Calculated properties

At the hybrid DFT (HSE06) level, perovskite TbCrO3 shows an electronic dielectric constant of 4.65, an optical index n of 2.16, a birefringence Δn of 0.033, a reflectivity below the band gap of 0.134 and an electronic dipole polarizability of 7.21 Å³ per formula unit.
At the hybrid DFT (HSE06) level, Ag2TiTeO6 (space group #146) shows an electronic dielectric constant of 4.44, an optical index n of 2.11, a birefringence Δn of 0.131, a reflectivity below the band gap of 0.127 and an electronic dipole polarizability of 16.8 Å³ per formula unit.
At the r2SCAN and r2SCAN+rVV10 level, Pb9TiO11 (space group #75) shows an electronic dielectric constant of 6.16, an ionic permittivity of 15.8, an optical index n of 2.48, a birefringence Δn of 0.215, a reflectivity below the band gap of 0.181 and an electronic dipole polarizability of 57.5 Å³ per formula unit.
At the hybrid DFT (HSE06) level, La2SiO4(CO3) (space group #2) shows an electronic dielectric constant of 3.29, an optical index n of 1.81, a birefringence Δn of 0.089, a reflectivity below the band gap of 0.084 and an electronic dipole polarizability of 14.7 Å³ per formula unit.
According to r2SCAN and HSE06, GdY3O6 (space group #5) has an electronic dielectric constant of 3.56, an ionic permittivity of 9.34, an optical index n of 1.89, a birefringence Δn of 0.000, a reflectivity below the band gap of 0.094 and an electronic dipole polarizability of 16.6 Å³ per formula unit.
According to hybrid DFT (HSE06), AgSbTeO6 (space group #163) has an electronic dielectric constant of 3.63, an optical index n of 1.90, a birefringence Δn of 0.186, a reflectivity below the band gap of 0.097 and an electronic dipole polarizability of 13.8 Å³ per formula unit.
At the DFT (r2SCAN) level, AgCrO3F (space group C2/m) shows an electronic dielectric constant of 4.11, an ionic permittivity of 2.82, an optical index n of 2.03, a birefringence Δn of 0.348, a reflectivity below the band gap of 0.115 and an electronic dipole polarizability of 10.7 Å³ per formula unit.
At the DFT (r2SCAN) level, BiAlO3 (space group #160) shows an electronic dielectric constant of 5.31, an ionic permittivity of 30.9, an optical index n of 2.30, a birefringence Δn of 0.076, a reflectivity below the band gap of 0.156 and an electronic dipole polarizability of 7.90 Å³ per formula unit.
At the hybrid DFT (HSE06) level, YZrO3 (space group #5) shows an electronic dielectric constant of 5.93, an optical index n of 2.43, a birefringence Δn of 0.129, a reflectivity below the band gap of 0.174 and an electronic dipole polarizability of 10.3 Å³ per formula unit.
According to r2SCAN+U and HSE06, γ-NaFeO2 has an electronic dielectric constant of 3.45, an ionic permittivity of 3.60, an optical index n of 1.86, a birefringence Δn of 0.046, a reflectivity below the band gap of 0.090 and an electronic dipole polarizability of 5.96 Å³ per formula unit.
At the r2SCAN and r2SCAN+rVV10 level, TeO2 (space group #26) (remark: has imaginary modes) shows an electronic dielectric constant of 4.78, an optical index n of 2.19, a birefringence Δn of 0.218, a reflectivity below the band gap of 0.139, an electronic dipole polarizability of 6.01 Å³ per formula unit and a highest polar LO phonon frequency of 794 cm^-1. Experimentally, TeO2 (alpha, tetragonal paratellurite, P41212) has an electronic permittivity of 5.38 (single crystal, along c, 300 K, FT-IR reflectance). Experimentally, TeO2 (paratellurite, P41212) has a refractive index of 2.41 (single crystal). Experimentally, TeO2 (tellurite, Pbca) has a size of the birefringence of 0.35 (single crystal, at 671 nm).
According to hybrid DFT (HSE06), rock-salt CaS has an electronic dielectric constant of 4.44, an optical index n of 2.11, a birefringence Δn of 0.000, a reflectivity below the band gap of 0.127 and an electronic dipole polarizability of 5.89 Å³ per formula unit.
According to hybrid DFT (HSE06), Zn2NF (space group #122) has an electronic dielectric constant of 3.97, an optical index n of 1.99, a birefringence Δn of 0.000, a reflectivity below the band gap of 0.110 and an electronic dipole polarizability of 6.25 Å³ per formula unit.
At the r2SCAN and r2SCAN+rVV10 level, CaPS4 (space group #2) shows an electronic dielectric constant of 4.39, an ionic permittivity of 2.35, an optical index n of 2.09, a birefringence Δn of 0.207, a reflectivity below the band gap of 0.125 and an electronic dipole polarizability of 18.9 Å³ per formula unit.
According to r2SCAN and PBEsol+U, BaCe2MnS5 (space group I4/mcm) has an electronic dielectric constant of 7.34, an ionic permittivity of 15.1, an optical index n of 2.71, a birefringence Δn of 0.050, a reflectivity below the band gap of 0.212 and an electronic dipole polarizability of 35.1 Å³ per formula unit.
At the r2SCAN and r2SCAN+rVV10 level, Zn3Al2Te6 (space group #146) shows an electronic dielectric constant of 7.38, an ionic permittivity of 2.50, an optical index n of 2.72, a birefringence Δn of 0.042, a reflectivity below the band gap of 0.213 and an electronic dipole polarizability of 53.2 Å³ per formula unit.
According to DFT (r2SCAN), SrCaTi2Ge2O10 (space group #4) has an electronic dielectric constant of 4.23, an ionic permittivity of 24.2, an optical index n of 2.06, a birefringence Δn of 0.170, a reflectivity below the band gap of 0.120 and an electronic dipole polarizability of 24.6 Å³ per formula unit.
At the hybrid DFT (HSE06) level, Ba3Ir(CN)3 (space group #176) shows an electronic dielectric constant of 5.40, an optical index n of 2.32, a birefringence Δn of 0.161, a reflectivity below the band gap of 0.159 and an electronic dipole polarizability of 30.6 Å³ per formula unit.
At the hybrid DFT (HSE06) level, K2Zr(NH2)6 (space group #167) shows an electronic dielectric constant of 3.06, an optical index n of 1.75, a birefringence Δn of 0.036, a reflectivity below the band gap of 0.074 and an electronic dipole polarizability of 19.4 Å³ per formula unit.
According to DFT (r2SCAN), Mg2HgCdS4 (space group #121) has an electronic dielectric constant of 5.02, an ionic permittivity of 4.32, an optical index n of 2.24, a birefringence Δn of 0.029, a reflectivity below the band gap of 0.146 and an electronic dipole polarizability of 26.4 Å³ per formula unit.
According to hybrid DFT (HSE06), SrNbO2N (space group #46) has an electronic dielectric constant of 7.11, an optical index n of 2.67, a birefringence Δn of 0.818, a reflectivity below the band gap of 0.207 and an electronic dipole polarizability of 10.6 Å³ per formula unit.
At the r2SCAN+U and HSE06 level, CuNiP2O7 (space group #5) shows an electronic dielectric constant of 3.17, an ionic permittivity of 8.32, an optical index n of 1.78, a birefringence Δn of 0.076, a reflectivity below the band gap of 0.079 and an electronic dipole polarizability of 11.7 Å³ per formula unit.
According to hybrid DFT (HSE06), CaZnSi3O8 (space group #2) has an electronic dielectric constant of 2.55, an optical index n of 1.60, a birefringence Δn of 0.025, a reflectivity below the band gap of 0.053 and an electronic dipole polarizability of 13.7 Å³ per formula unit.
According to hybrid DFT (HSE06), MgFeP2O7 (space group P-1) has an electronic dielectric constant of 2.78, an optical index n of 1.67, a birefringence Δn of 0.033, a reflectivity below the band gap of 0.062 and an electronic dipole polarizability of 10.8 Å³ per formula unit.